Calculated properties

Compound	Space group	Functional	Result	observed
BiSbS3	No. 160	r²SCAN+D3(BJ)	lowest zone-center optical phonon frequency (negative if imaginary) 45.03 1/cm	-
WN (tungsten mononitride)	No. 186	r2SCAN	volume per atom 11.8 A^3/atom	WN (P-6m2): volume 10.23 Å³/atom (diffraction)
Li2NbSbO6	R3	PET-OMat-S (machine-learned potential)	volume per atom 11.7 A^3/atom	-
ordered GaP0.875Sb0.125	No. 8	PET-OMat-S (machine-learned potential)	heat of formation -0.35 eV per atom	-